GGA-PBEsol run on gallium telluride GaTe, neutral Te-on-Ga antisite (site 2 of 3) in a sheet, simulation box of 36 atoms (remark: doubtful) finished: electron affinity χ = 4.41 eV
DFT-LDA run on scheelite-type PbWO4 in I41/a, (001) surface, 12.3 Å film finished: electron affinity χ = 4.44 eV
vdW-DF2 run on ordered Hf0.5Zr0.5O2 in P21/c, #14, (001) face, 8.0-Å-thick slab finished: electron affinity χ = 3.32 eV
PBE+D3(BJ) run on In4GaP4As in Cm, #8, (010) face, 8.2-Å-thick slab finished: electron affinity χ = 3.76 eV
DFT-LDA run on chalcopyrite CuGaSe2, (110) face, 4.0-Å-thick slab finished: electron affinity χ = 3.75 eV; vs experiment: CuGaSe2 (I-42d): electron affinity 4 eV
r²SCAN run on GaAlNP in P3m1, #156, (11-20) face, 8.7-Å-thick slab finished: electron affinity χ = 4.03 eV
GGA-PBE run on strontium zinc tungsten oxide Sr2ZnWO6 in P21/c, #14, (010) face, 5.7-Å-thick slab finished: electron affinity χ = 2.19 eV
GGA-PBE run on calcium cadmium arsenide CaCd2As2 in P-3m1, #164, (11-20) face, 6.7-Å-thick slab finished: electron affinity χ = 4.21 eV
HSE06@PBE run on LaSO in Cmce, #64, (110) face, 5.4-Å-thick slab finished: electron affinity χ = 1.38 eV
HSE run on layered perovskite KLaTiO4, (100) face, 3.8-Å-thick slab finished: electron affinity χ = 1.28 eV
PBE+D3(BJ) run on Bi4SSeTe4 in C2/m, #12, nanosheet, 2L finished: electron affinity χ = 4.56 eV
rev-vdW-DF2 run on rhombohedral WS2, nanosheet, number of layers: 1 finished: electron affinity χ = 4.04 eV
HSE06@PBE run on indium aluminum phosphide In2AlP3 in Imm2, #44, (100) face, 8.1-Å-thick slab finished: electron affinity χ = 3.74 eV
DFT-LDA run on Sb2S3 in C2/m, #12, nanosheet, 2L finished: electron affinity χ = 5.10 eV
HSEsol run on GeSi5 in Imm2, #44, (010) face, 11.6 Å film with H-terminated surfaces finished: electron affinity χ = 3.49 eV
HSE06@PBE run on α-GeSe, nanosheet, 3L finished: electron affinity χ = 3.40 eV; vs experiment: GeSe (Pnma): electron affinity 4.27 eV (ionisation energy less the band gap)
SCAN run on Sn3S2Se4, sheet finished: electron affinity χ = 5.24 eV
GGA-PBEsol run on Bi2O2Se in I4/mmm, #139, (101) face, 7.4-Å-thick slab finished: electron affinity χ = 3.07 eV
r²SCAN run on Hg2AsI in R3m, #160, (11-20) face, 6.7-Å-thick slab finished: electron affinity χ = 3.70 eV
HSE run on indium selenide InSe, nanosheet finished: electron affinity χ = 3.94 eV
HSE run on monoclinic HfO2, (010) face, 10.4-Å-thick slab (remark: doubtful: the cell's symmetry or starting geometry may have kept it from a lower structure) finished: electron affinity χ = 1.70 eV; vs experiment: HfO2 (phase not stated): electron affinity 2.5 eV
PBE0@PBE run on AlBN2 in P3m1, #156, (11-20) face, 5.7-Å-thick slab finished: electron affinity χ = 2.17 eV
GGA-PBEsol run on In4GaPAs4 in Imm2, #44, (010) face, 6.3-Å-thick slab finished: electron affinity χ = 4.72 eV
HSE06@PBE run on BN in P-6m2, #187, nanosheet, 2L (remark: doubtful) finished: electron affinity χ = 0.96 eV; vs experiment: BN (cubic, F-43m): electron affinity -0.3 eV